First-principles data

NdFe4B4 [P42/n] by r2SCAN (remark: 4f levels left out) => theoretical electronic band gap 0.00 eV
monoclinic Sr₂CaUO₆ [#14] by r2SCAN => theoretical electronic band gap 2.47 eV
cubic K₃GaF₆ (potassium hexafluorogallate) [#225] by r2SCAN => theoretical electronic band gap 6.97 eV
CdP2 [Pna21] by r2SCAN => theoretical electronic band gap 1.63 eV [measured: CdP2 (P43212): band gap = 2.02 eV (single crystal, 293 K)]